{"formula": "α-CsPbI3", "sg": "Pm-3m", "case": "at 0.5 GPa", "xc": "LDA", "calculated minimum direct band gap [eV]": 1.095}
{"formula": "t-hafnium oxide", "case": "+3% biaxial strain in (001), no Poisson relaxation", "xc": "GW (G0W0 from LDA)", "calculated minimum direct band gap [eV]": 6.162, "measured": "unstrained HfO2 (monoclinic, P21/c): smallest direct gap 5.61 eV (powder, 300 K, diffuse reflectance)"}
{"formula": "indium monoselenide", "case": "2D sheet", "xc": "HSE06@PBE", "calculated minimum direct band gap [eV]": 2.499}
{"formula": "Hf2ZrO6", "sg": "#164", "xc": "GGA-PBE", "calculated minimum direct band gap [eV]": 3.699}
{"formula": "Pb3ZrTi2O9", "sg": "#99", "case": "biaxially strained by -1.2% in the (100) plane", "xc": "GGA-PBE", "calculated minimum direct band gap [eV]": 2.833}
{"formula": "Pb2ZrSnO6", "sg": "P4/mmm", "xc": "vdW-DF-cx", "calculated minimum direct band gap [eV]": 2.411}
{"formula": "rock-salt potassium chloride", "sg": "#225", "xc": "PBE+D3", "calculated minimum direct band gap [eV]": 5.051, "measured": "band gap 8.5 eV (NaCl structure, approximate value)"}
{"formula": "BaPbSr2Hf4O12", "sg": "#139", "case": "15 GPa", "xc": "PBE0@PBE", "calculated minimum direct band gap [eV]": 6.174}
{"formula": "K3Cl2Br", "sg": "#187", "xc": "HSE06@PBE", "calculated minimum direct band gap [eV]": 5.431}
{"formula": "kalsilite (KAlSiO4)", "sg": "#173", "case": "biaxially strained by -1% in the (11-20) plane", "xc": "HSE06@PBE", "calculated minimum direct band gap [eV]": 6.435}
{"formula": "AlNbO4", "sg": "I-4m2", "case": "on the lattice of ScNbO4", "xc": "r²SCAN", "calculated minimum direct band gap [eV]": 2.152}
{"formula": "HfZrGe2O8", "sg": "#3", "xc": "LDA", "calculated minimum direct band gap [eV]": 2.945}
{"formula": "Pb4SnS5", "sg": "#71", "xc": "r²SCAN", "calculated minimum direct band gap [eV]": 0.357}
{"formula": "AlBN2", "sg": "#8", "xc": "HSEsol", "calculated minimum direct band gap [eV]": 2.232}
{"formula": "lead sesquioxide", "sg": "#63", "xc": "PBE0@PBE", "calculated minimum direct band gap [eV]": 2.539}
{"formula": "HfZrO4", "sg": "P-4m2", "case": "at 3 GPa", "xc": "GW (G0W0 from LDA)", "calculated minimum direct band gap [eV]": 6.181}
{"formula": "3C-silicon carbide", "sg": "#216", "xc": "HSE03", "calculated minimum direct band gap [eV]": 5.487, "measured": "smallest direct gap 6.0 eV (3C, 298 K)"}
{"formula": "CdZnO2", "sg": "#187", "xc": "r²SCAN", "remark": "doubtful: the gap is so narrow that the bands may be crossed or inverted", "calculated minimum direct band gap [eV]": 0.490}
{"formula": "YScInN3", "sg": "#44", "xc": "r²SCAN", "calculated minimum direct band gap [eV]": 1.969}
{"formula": "MgBi2HfO6", "sg": "#146", "case": "keeping the MgBi2TiO6 lattice", "xc": "AM05", "calculated minimum direct band gap [eV]": 2.808}
{"formula": "ZrTe2O8", "case": "2D sheet, keeping the ZrMo2O8 lattice", "xc": "r²SCAN", "calculated minimum direct band gap [eV]": 3.259}
{"formula": "LiAgSe", "sg": "#4", "case": "biaxially strained by +1.5% in the (001) plane", "xc": "r²SCAN", "calculated minimum direct band gap [eV]": 0.251}
{"formula": "InGe2TaO6", "sg": "#123", "xc": "HSE06@PBE", "calculated minimum direct band gap [eV]": 2.902}
{"formula": "HfWO5", "sg": "#5", "case": "biaxially strained by +3.6% in the (100) plane", "xc": "GGA-PBEsol", "calculated minimum direct band gap [eV]": 2.257}